| compound | symmetry | case | functional | remark | result | experiment |
|---|---|---|---|---|---|---|
| ordered CdS0.25Se0.625Te0.125 | Pm, #6 | - | rev-vdW-DF2 | - | density of states N(E) averaged over approximately E_F ± 0.4 eV 0.161 states/eV per atom | - |
| ordered Hf0.375Ti0.625N | Pmmm, #47 | +1.6% uniaxial strain along [100], other dimensions held | PBE | - | density of states N(E) averaged over approximately E_F ± 0.4 eV 0.434 states/eV per atom; strain energy E_s 4.563 meV per atom; σ_uniaxial (tensile > 0) 8.647 GPa | - |
| WMo3N4 | P-6m2 | - | PBEsol | - | density of states N(E) averaged over approximately E_F ± 0.4 eV 0.526 states/eV per atom; E − E(Fmm2 ordering) 0.563 meV per atom | - |
| NbZrAlN3 | I4mm, #107 | on the lattice of NbZrCrN3 | PBE | - | density of states N(E) averaged over approximately E_F ± 0.4 eV 0.299 states/eV per atom | - |
| Mo3P | I-42m | +1.6% uniaxial strain along [100] | SCAN | - | density of states N(E) averaged over approximately E_F ± 0.4 eV 0.648 states/eV per atom | - |
| In6GaSb7 | R3m, #160 | - | PBE | doubtful | density of states N(E) averaged over approximately E_F ± 0.4 eV 0.042 states/eV per atom | - |
| AgPb4Se4S4 | R3m, #160 | - | RPBE | - | density of states N(E) averaged over approximately E_F ± 0.4 eV 0.584 states/eV per atom | - |
| Pb3FeN3 | P63/m, #176 | - | LDA | - | density of states N(E) averaged over approximately E_F ± 0.4 eV 0.604 states/eV per atom | - |
| HfFe6Ge6-type LuMn6Sn6 | - | - | r²SCAN | - | density of states N(E) averaged over approximately E_F ± 0.4 eV 0.528 states/eV per atom; spin polarization P close to the Fermi level -13.39 %; largest atomic spin magnetic moment 2.623 μB | ordered moment = 2.15 μB (for Mn, 2 K, neutron diffraction) |
| HfVS4 | C2/m, #12 | no spin | LDA | doubtful | density of states N(E) averaged over approximately E_F ± 0.4 eV 0.558 states/eV per atom | - |
| Hf6TaSi7 | C2/m, #12 | - | RPBE | - | density of states N(E) averaged over approximately E_F ± 0.4 eV 0.342 states/eV per atom | - |
| FeZnSSe | Cm | +1.6% biaxial strain in the (001) plane | vdW-DF-cx | doubtful | density of states N(E) averaged over approximately E_F ± 0.4 eV 0.720 states/eV per atom | - |
| Ba3TaTi2O9 | P4/mmm | at 9 GPa | PBE | - | density of states N(E) averaged over approximately E_F ± 0.4 eV 0.180 states/eV per atom | - |
| ordered Hf0.5Ti0.5N | Cm, #8 | - | PBEsol | - | density of states N(E) averaged over approximately E_F ± 0.4 eV 0.383 states/eV per atom; E − E(C2/m ordering) -0.773 meV per atom | - |
| NiO (nickel oxide) | Cmc21, #36 | - | PBE | - | density of states N(E) averaged over approximately E_F ± 0.4 eV 1.026 states/eV per atom; largest atomic spin magnetic moment 1.030 μB | NiO (rock salt, Fm-3m): ordered moment = 2 μB (for Ni) |
| Hf5Si3 | P63/mcm, #193 | on the lattice of Ti5Si3 | LDA | - | density of states N(E) averaged over approximately E_F ± 0.4 eV 0.376 states/eV per atom | - |
| NaNb4O5F | P4/mmm, #123 | +2% biaxial strain in the (001) plane, other dimensions held | optB88-vdW | - | density of states N(E) averaged over approximately E_F ± 0.4 eV 0.248 states/eV per atom; strain energy E_s 15.78 meV per atom; half-trace of the in-plane stress tensor (compression negative) 9.162 GPa | - |
| Hf2WTiO8 | Cmm2 | -3.6% uniaxial strain along [001] | SCAN | - | density of states N(E) averaged over approximately E_F ± 0.4 eV 0.386 states/eV per atom; spin polarization P close to the Fermi level 36.81 %; largest atomic spin magnetic moment 0.323 μB | - |
| LaFe4Sb12 | Im-3 | +2.25% biaxial strain in the (111) plane, other dimensions held | PBEsol | - | density of states N(E) averaged over approximately E_F ± 0.4 eV 0.377 states/eV per atom; spin polarization P close to the Fermi level -38.64 %; largest atomic spin magnetic moment 0.307 μB; strain energy E_s 15.01 meV per atom; half-trace of the in-plane stress tensor (compression negative) 4.662 GPa | - |
| CoO (cobalt(II) oxide) | R-3m, #166 | - | PBEsol | - | density of states N(E) averaged over approximately E_F ± 0.4 eV 0.828 states/eV per atom | - |
| Co3Ni2Si10 | C2/m, #12 | -1.5% uniaxial strain along [010] | PBE | - | density of states N(E) averaged over approximately E_F ± 0.4 eV 0.220 states/eV per atom; strain energy E_s 1.770 meV per atom; σ_uniaxial (tensile > 0) -2.960 GPa | - |
| Ba2MnCdO4 | P4/mmm, #123 | - | PBEsol | - | density of states N(E) averaged over approximately E_F ± 0.4 eV 0.130 states/eV per atom; largest atomic spin magnetic moment 2.328 μB | - |
| orthorhombic nickel germanide | Pnma, #62 | - | RPBE | - | density of states N(E) averaged over approximately E_F ± 0.4 eV 0.355 states/eV per atom | - |
| Zr5CuPb3 | P63/mcm, #193 | -1% biaxial strain in the (10-10) plane | PBE | - | density of states N(E) averaged over approximately E_F ± 0.4 eV 0.771 states/eV per atom; strain energy E_s 2.911 meV per atom; half-trace of the in-plane stress tensor (compression negative) -2.142 GPa | - |
| Cu4GaAsO8 | I-4m2, #119 | - | PBEsol | - | density of states N(E) averaged over approximately E_F ± 0.4 eV 0.305 states/eV per atom; spin polarization P close to the Fermi level -6.06 %; largest atomic spin magnetic moment 0.535 μB | - |
| Pt4Au3Ag2Sn3 | P-3m1, #164 | - | LDA | - | density of states N(E) averaged over approximately E_F ± 0.4 eV 0.406 states/eV per atom | - |
| ordered AsGa0.75Al0.25N2 | P-4, #81 | on the lattice of In4Ga3AlN8 | PBE | - | density of states N(E) averaged over approximately E_F ± 0.4 eV 0.203 states/eV per atom | - |
| CsFe2SiAs | I4mm, #107 | spins alternating (100) planes | optB88-vdW | - | density of states N(E) averaged over approximately E_F ± 0.4 eV 0.841 states/eV per atom; largest atomic spin magnetic moment 1.406 μB | - |
| Au4In7Bi | Amm2, #38 | +2.4% biaxial strain in the (100) plane, other dimensions held | PBEsol | - | density of states N(E) averaged over approximately E_F ± 0.4 eV 0.375 states/eV per atom | - |
| FeNbAs2Cl2 | P-6m2, #187 | spins ferromagnetic | r²SCAN | - | density of states N(E) averaged over approximately E_F ± 0.4 eV 0.517 states/eV per atom; spin polarization P close to the Fermi level -17.53 %; largest atomic spin magnetic moment 2.194 μB | - |
| Ti3V2Ge3 | P63/mcm, #193 | -1.6% uniaxial strain along [0001] | PBE | - | density of states N(E) averaged over approximately E_F ± 0.4 eV 0.750 states/eV per atom; strain energy E_s 4.008 meV per atom; σ_uniaxial (tensile > 0) -5.178 GPa | - |
| pyrite copper disulfide | - | -3% uniaxial strain along [111], other dimensions held | PBEsol | - | density of states N(E) averaged over approximately E_F ± 0.4 eV 0.497 states/eV per atom; strain energy E_s 7.643 meV per atom; σ_uniaxial (tensile > 0) -5.111 GPa | - |